First-principles data

compound  symmetry  system  functional  calculated smallest direct gap [eV]  expt.
ordered In0.75Al0.25Sb0.25P0.75  No. 25  -  r²SCAN  0.888  -
KF2H  P63/mmc  -  HSE  8.762  -
ordered ZrSi0.5Ge0.5O4  No. 119  (110) in-plane biaxial strain of +2%, no out-of-plane cell relaxation  GW (G₀W₀@HSE06)  7.300  -
ScCa2BiO6  No. 146  -  GGA-PBEsol  2.368  -
BaMgS2O8  No. 148  (10-10) in-plane biaxial strain of +2.4%, no out-of-plane cell relaxation  HSE12  8.476  -
ordered Mg0.2Zn0.8S0.6Te0.4  No. 160  -  mTASK  2.003  -
CaCd2Ga2N4  No. 8  -  HSE  1.156  -
Ag3AuSe2  No. 167  cell parameters taken from Na3AuSe2  HSE  1.853  unstrained Ag3AuSe2 (I4132): band gap = 0.9 eV (powder, diffuse reflectance)